A neutral In vacancy (site 4 of 4) in In4Al4PAs7 (R3m) (48-atom cell) was studied in r2SCAN+D3(BJ), where its theoretical largest energy gap near the Fermi level equals 0.592 eV and its theoretical E_gap (HOMO-LUMO) equals 0.000 eV.
Within HSE06, a 2D form of ordered PtS0.75Se1.25 is found to have a theoretical largest energy gap near the Fermi level of 2.107 eV and a theoretical E_gap (HOMO-LUMO) of 2.107 eV.
Within GW (G0W0 from r2SCAN), a P-on-O substitution (3-fold site) in tilasite (CaMgAsO4F) (6.25% P doping) (remark: doubtful) is found to have a theoretical largest energy gap near the Fermi level of 3.069 eV.
ordered SnSe0.25Te0.75 (Cmmm, #65) was studied in revM06 (remark: doubtful), where its theoretical largest energy gap near the Fermi level equals 1.004 eV and its theoretical E_gap (HOMO-LUMO) equals 1.004 eV.
Within mBEEF, a Sb-on-P substitution (site 1 of 8) in ordered In0.375Al0.625P (R3m, #160) (1 in every 24 substituted) is found to have a theoretical largest energy gap near the Fermi level of 1.286 eV and a theoretical E_gap (HOMO-LUMO) of 1.286 eV.
As measured, LiBr (Fm-3m) has a band gap of 7.6 eV. zinc-blende LiBr was studied in OFR2, where its theoretical largest energy gap near the Fermi level equals 5.193 eV and its theoretical E_gap (HOMO-LUMO) equals 5.193 eV.
A neutral Hf-on-Ti antisite in a sheet of Hf2TiSe6 (36-atom cell) was studied in r2SCAN+D3(BJ)-ATM, where its theoretical largest energy gap near the Fermi level equals 0.493 eV and its theoretical E_gap (HOMO-LUMO) equals 0.493 eV.
Within HSE06, a neutral S interstitial in BeCdSSe (P3m1, #156) (36 atoms/cell) is found to have a theoretical largest energy gap near the Fermi level of 2.103 eV and a theoretical E_gap (HOMO-LUMO) of 2.103 eV.
A neutral Ge monovacancy in a sheet of Ge6SnSe8 (30 atoms/cell) was studied in HISS, where its theoretical largest energy gap near the Fermi level equals 1.289 eV and its theoretical E_gap (HOMO-LUMO) equals 1.289 eV.
Within r2SCAN, P substituting for N (5-fold site) in CsLi2H6N3 (Cmcm) (1 in 12) is found to have a theoretical largest energy gap near the Fermi level of 2.797 eV and a theoretical E_gap (HOMO-LUMO) of 2.797 eV.
Within optPBE-vdW, As substituting for N in CuH6N2Br (C2/c) (1 in 12) is found to have a theoretical largest energy gap near the Fermi level of 2.241 eV and a theoretical E_gap (HOMO-LUMO) of 2.241 eV.
SrPb3Ti4O12 (Amm2, #38) was studied in r2SCAN0, where its theoretical largest energy gap near the Fermi level equals 4.224 eV and its theoretical E_gap (HOMO-LUMO) equals 4.224 eV.
The neutral O interstitial in Sc5AlN6 (P-3m1, #164) (48 atoms/cell) was studied in HSE06, where its theoretical largest energy gap near the Fermi level equals 1.126 eV and its theoretical E_gap (HOMO-LUMO) equals 1.126 eV.
Within PBEsol, a neutral Sn vacancy (site 2 of 2) in a sheet of SnGeSe2 (32-atom cell) is found to have a theoretical largest energy gap near the Fermi level of 0.786 eV and a theoretical E_gap (HOMO-LUMO) of 0.000 eV.
Ga4Al3P3As4 (R3m, #160) was studied in PBEsol, where its theoretical largest energy gap near the Fermi level equals 1.092 eV and its theoretical E_gap (HOMO-LUMO) equals 1.092 eV.
Ta substituting for Zr in MgZrNi2Bi2 (Fdd2) (1 in 4) was studied in PBEsol, where its theoretical largest energy gap near the Fermi level equals 0.246 eV and its theoretical E_gap (HOMO-LUMO) equals 0.000 eV.
Measurements on In2O3 (R-3c) find an optical gap of 3.08 eV (rhombohedral (corundum-type), from the matched diffraction card and hexagonal indexing, powder, UV-visible absorption). corundum-type In2O3 was studied in LDA, where its theoretical largest energy gap near the Fermi level equals 1.108 eV and its theoretical E_gap (HOMO-LUMO) equals 1.108 eV.
A neutral Zn monovacancy in Cd2ZnTe3 (P1, #1) (36 atoms/cell) was studied in HSE06, where its theoretical largest energy gap near the Fermi level equals 1.623 eV and its theoretical E_gap (HOMO-LUMO) equals 0.000 eV.
Zn8S3Se4Te (P3m1) was studied in PBEsol, where its theoretical largest energy gap near the Fermi level equals 0.277 eV and its theoretical E_gap (HOMO-LUMO) equals 0.277 eV.
Within LDA, S substituting for Se in RbAg3Se2 (P-3m1) (1 in 12) is found to have a theoretical largest energy gap near the Fermi level of 1.540 eV and a theoretical E_gap (HOMO-LUMO) of 1.540 eV.
Neutral Si on the Ge site in HfGe2SiO8 (C2/m, #12) (24 atoms/cell) was studied in HSE06, where its theoretical largest energy gap near the Fermi level equals 4.356 eV and its theoretical E_gap (HOMO-LUMO) equals 4.356 eV.
Within DSH, ordered Cs2TlRhBr0.5Cl5.5 (Pm, #6) (closely spaced impurity pair) (remark: doubtful: the step to a band edge, which was taken from another method's bands, may not hold here) is found to have a theoretical largest energy gap near the Fermi level of 5.088 eV and a theoretical E_gap (HOMO-LUMO) of 5.088 eV.
Neutral Se on the S site (site 3 of 3) in ordered ZnS0.625Se0.375 (Pmm2, #25) (32 atoms/cell) was studied in HSE06, where its theoretical largest energy gap near the Fermi level equals 2.553 eV and its theoretical E_gap (HOMO-LUMO) equals 2.553 eV.
ordered Hf0.5Zr0.5O2 (I4_1/amd, #141) was studied in DD-PBE0, where its theoretical largest energy gap near the Fermi level equals 5.202 eV and its theoretical E_gap (HOMO-LUMO) equals 5.202 eV.
Y2LuScO6 (P-6m2, #187) was studied in HSE06, where its theoretical largest energy gap near the Fermi level equals 4.859 eV and its theoretical E_gap (HOMO-LUMO) equals 4.859 eV.
When undoped TiO2 (phase not stated) is measured, the band gap is 3.03 eV (0 K). Within HSE06, Mg substituting for Ti in baddeleyite-type TiO2 (P21/c) (1 in 8) is found to have a theoretical largest energy gap near the Fermi level of 1.977 eV, a theoretical E_gap (HOMO-LUMO) of 0.000 eV, a total spin magnetic moment of the cell of 2 Bohr magnetons and a highest spin moment of any atom of 0.784 Bohr magnetons.
Within N12-SX, SrNi4O8 (R-3m, #166) is found to have a theoretical largest energy gap near the Fermi level of 1.179 eV, a theoretical E_gap (HOMO-LUMO) of 1.179 eV and a highest spin moment of any atom of 1.651 Bohr magnetons.
Within HSE06, a neutral As-on-In antisite (site 1 of 3) in In5Al2As7 (I-4m2) (28-atom cell) is found to have a theoretical largest energy gap near the Fermi level of 0.494 eV and a theoretical E_gap (HOMO-LUMO) of 0.494 eV.
Within HISS, H4FeO2Br2 (C2/m, #12) (remark: doubtful) is found to have a theoretical largest energy gap near the Fermi level of 4.828 eV.
A Sn-on-Bi substitution in BiCrS3 (P-1, #2) (1 in every 6 substituted) was studied in B3PW91 (remark: doubtful), where its theoretical largest energy gap near the Fermi level equals 0.596 eV and its theoretical E_gap (HOMO-LUMO) equals 0.596 eV.
La2NbO5 (I4/m, #87) was studied in DD-PBE0, where its theoretical largest energy gap near the Fermi level equals 2.783 eV and its theoretical E_gap (HOMO-LUMO) equals 2.783 eV.
Within DD-r2SCANH, Be2Zn3S3Se2 (R3m, #160) is found to have a theoretical largest energy gap near the Fermi level of 3.755 eV and a theoretical E_gap (HOMO-LUMO) of 3.755 eV.